| Crystal | Space group | Case | Theory | Remark | Result | experiment |
|---|---|---|---|---|---|---|
| CaIrFeGe2 (calcium iridium iron germanide) | I-4m2, no. 119 | - | PBEsol | - | density of states within about 0.2 eV of the Fermi level 0.708 states/eV per atom; spin polarisation near the Fermi level -52.84 %; largest spin moment on one atom 0.889 μB; magnetocrystalline anisotropy (positive for an easy axis) -0.178 meV/atom; magnetocrystalline anisotropy per volume (positive for an easy axis) -1.681 MJ/m³; orbital moment of the most magnetic element -0.002 μB | - |
| SrNiO2 (strontium nickel oxide) | Cmcm, no. 63 | - | MACE-MPA-0 (machine-learned potential) | - | volume 13.9 Å³ per atom | volume 14.34 Å³/atom (diffraction) |
| BaCuMnTe3 (barium copper manganese telluride) | P21/m, no. 11 | with the lattice vectors of BaCuMnSe3 | r²SCAN | doubtful: the run may have ended in a false, metastable or unconverged electronic or spin state | largest spin moment on one atom 3.502 μB | - |
| intermetallic Co5Ni3Fe2 | Amm2, no. 38 | - | r²SCAN | - | computed band gap 0.00 eV | - |
| Ge2Bi2Te5 | - | sheet | HSE06 | - | electron affinity 4.10 eV | - |
| C10H10Cl4N2Pt | C2/m | at 1.5 GPa | rVV10 | - | computed band gap 0.82 eV | - |
| hexagonal NiO3Sr | P63/mmc, no. 194 | - | r2SCAN+SOC | - | hole mass (harmonic mean over directions) 3.702 m_e | - |
| intermetallic CaInSn4 | Immm, no. 71 | - | r²SCAN | - | density of states within about 0.2 eV of the Fermi level 0.431 states/eV per atom | - |
| BaGd2Se3 (barium gadolinium selenide) | P-3m1, no. 164 | - | r²SCAN | not the ground state | elastic constant C13 50.01 GPa; elastic constant C33 96.74 GPa; elastic constant C44 52.06 GPa; largest spin moment on one atom 7.035 μB; Poisson's ratio (Hill average) 0.278; longitudinal speed of sound in a polycrystal 3.944 km/s | - |
| intermetallic TaCo | Pm-3m, no. 221 | (001) in-plane biaxial strain of -3% | PET-OMat-S (machine-learned potential) | not the ground state | energy relative to the unstrained cell 12.97 meV/atom; mean in-plane stress, positive in tension -4.527 GPa | - |
| C12H8AuN5O3 | C2 | - | CAM-B3LYP | - | computed smallest direct gap 6.015 eV | - |
| MgAg4As2 | R-3m | - | HSE06 | - | density of states within about 0.2 eV of the Fermi level 0.066 states/eV per atom | - |